DFT results

Tl2Pd3Se4 (Fmmm)
functional: DFT (r2SCAN)
mass per unit volume: 7.80 g cm⁻³
decomposition energy ΔE_d (compound minus competing phases): 6 meV per atom
cohesive energy per atom: 3.39 eV atom⁻¹

Ca2Cu7 (R-3m, No. 166)
functional: DFT (r2SCAN)
shear modulus: 33 GPa
Young's modulus E: 88 GPa

Sb3S4Cl (C2/m), (20-1) surface
functional: DFT (r2SCAN)
specific surface energy: 0.06 J/m2

KNd(CO3)2 (Pc, No. 7)
functional: r2SCAN+rVV10
E_form: -2.34 eV atom⁻¹

Al2Te3 (Cc, No. 9)
functional: DFT (r2SCAN)
shear modulus: 18 GPa
Young's modulus E: 43 GPa

Zr5Sn2C3 (R-3m)
functional: DFT (r2SCAN)
E_form: -0.92 eV atom⁻¹

CeZr2Pb (Cmcm, No. 63)
functional: DFT (r2SCAN)
shear modulus: 35 GPa
Young's modulus E: 89 GPa

Bi2Si3O9 (P63/m, No. 176)
functional: derived from AMSET without the carriers' screening of phonons (r2SCAN's bands fitted to HSE06's, with spin-orbit coupling), and from the phonons' Boltzmann equation (r2SCAN)
maximum p-type thermoelectric figure of merit at 600 K (κ_L scaled from 300 K): 0.074

gamma-In2Se3 (P61, No. 169)
functional: r2SCAN+rVV10 with independent particles and HSE06's gap, where absorption reaches 1 per μm
E(α = 1 μm⁻¹): 2.11 eV

M-fergusonite DyTaO4
functional: hybrid DFT (HSE06)
volume per atom: 12.2 A^3/atom
measured: DyTaO4 (P2/c): volume = 12.36 Å³/atom (diffraction)

LaMgCu (P-62m)
functional: DFT (r2SCAN)
intrinsic resistivity at 300 K: 87.0 micro-ohm cm

Ca3Ag6In5 (Immm, No. 71)
functional: DFT-PBEsol
logarithmic average phonon frequency ω_log: 6.6 meV
clean-limit London penetration depth: 56 nm
coherence length ξ of the defect-free superconductor: 1043 nm
λ⟨ω²⟩: 53 meV²

Ra3Sr3Sb2N2 (P63/mmc, No. 194)
functional: r2SCAN+rVV10
computed band gap E_g: 1.01 eV

Ba2Bi3(130) slab (Immm, No. 71)
functional: r2SCAN+rVV10
specific surface energy: 0.55 J/m2

ZnSn2As2 (R-3m)
functional: r2SCAN+rVV10
B_0: 61 GPa

Ba3SbBO3 (P63/mmc, No. 194), temperature: 300
functional: Boltzmann equation in the hybrid HSE06
average lattice thermal conductivity at room temperature from the Boltzmann transport equation (HSE06): 1.60 W m⁻¹ K⁻¹
κ_L along the lowest-κ direction at room temperature (HSE06, BTE): 1.49 W m⁻¹ K⁻¹
max-to-min anisotropy ratio of the phonon thermal conductivity at room temperature from HSE06 BTE calculations: 1.12
average fractional linewidth Γ/ω at room temperature from the HSE06 phonon BTE: 3.98 %
wave-like tunneling fraction of κ_L at room temperature from the Boltzmann transport equation with HSE06: 8.33 %